Compound & Symmetry & Method & Result & observed \\
\hline
Ag2PdBr6 & R-3 & hybrid DFT (HSE06) & computed smallest direct gap 1.30 eV & - \\
trigonal LiSrAlSb$_2$ & P3m1 & hybrid DFT (HSE06) & computed smallest direct gap 0.44 eV & - \\
tetragonal KMgBi & P4/nmm & HSEsol & computed smallest direct gap 1.02 eV; density 4.60 g/cc; decomposition energy ΔE$_d$ (compound minus competing phases) -148 meV/atom & band gap 0.02 eV (single crystal, 5.2 K, scanning tunnelling spectroscopy) \\
cubic chromium selenide bromide (CrSeBr) & F-43m & DFT (PBE) & computed smallest direct gap 0.99 eV & - \\
K4S3 & R-3m & r2SCAN+rVV10 & computed smallest direct gap 2.06 eV & - \\
ilmenite sodium bismuthate & R-3 & hybrid DFT (HSE06) & computed smallest direct gap 2.78 eV & - \\
Ca3LaSb3 & R3c & hybrid DFT (HSE06) & computed smallest direct gap 1.08 eV & - \\
orthorhombic ordered Na$_{0.5}$Li$_{0.5}$BF$_4$ & Amm2 & r2SCAN0 & computed smallest direct gap 12.37 eV; density 2.60 g/cc; decomposition energy ΔE$_d$ (compound minus competing phases) 24 meV/atom & - \\
monoclinic FeTiF$_8$ & C2/m & r2SCAN+U & computed smallest direct gap 1.88 eV & - \\
orthorhombic ordered CoI$_{0.5}$BrCl$_{0.5}$ & P222$_1$ & r2SCAN+U+rVV10 & computed smallest direct gap 2.52 eV & - \\
rhombohedral rubidium telluride (Rb$_2$Te) & R-3 & hybrid DFT (HSE06) & computed smallest direct gap 1.94 eV & - \\
LuZnF5 & I-4m2 & hybrid DFT (HSE06) & computed smallest direct gap 7.80 eV; density 4.56 g/cc; decomposition energy ΔE$_d$ (compound minus competing phases) 47 meV/atom & - \\
Rb3AcF6 & P21/c & hybrid DFT (HSE06) & computed smallest direct gap 7.65 eV & - \\
cubic Sr$_4$GeSb$_4$ & P-43n & hybrid DFT (HSE06) & computed smallest direct gap 0.74 eV & - \\
rhombohedral BiAu$_3$S$_3$ & R3c & hybrid DFT (HSE06) & computed smallest direct gap 2.14 eV & - \\
orthorhombic silver thiophosphate (Ag$_3$PS$_4$) & Pmn2$_1$ & hybrid DFT (HSE06) & computed smallest direct gap 2.34 eV & band gap 2.43 eV (powder, diffuse reflectance) \\
Ge2H3I3 & P1 & hybrid DFT (HSE06) & computed smallest direct gap 2.62 eV & - \\
hexagonal potassium disulfide (K$_2$S$_2$) & P-62m & HSEsol & computed smallest direct gap 2.92 eV; density 2.00 g/cc; decomposition energy ΔE$_d$ (compound minus competing phases) -46 meV/atom & density 1.97 g/cm³ \\
triclinic Cs$_7$Cu$_2$Cl$_{11}$ & P-1 & r2SCAN+rVV10 & computed smallest direct gap 0.82 eV & - \\
rhombohedral potassium metaantimonate (KSbO$_3$) & R-3 & hybrid DFT (HSE06) & computed smallest direct gap 4.84 eV & - \\
tetragonal Lu$_2$ZrO$_4$(SeO$_4$) & I-42m & hybrid DFT (HSE06) & computed smallest direct gap 4.66 eV & - \\
Cs2LiVF6 & I4/mmm & hybrid DFT (HSE06) & computed smallest direct gap 3.56 eV & - \\
rhombohedral LaFe$_4$Si$_3$O$_{12}$ & R-3 & r2SCAN+U & computed smallest direct gap 1.88 eV & - \\
monoclinic NH$_3$Br & Cm & rev-vdW-DF2 & computed smallest direct gap 3.31 eV & - \\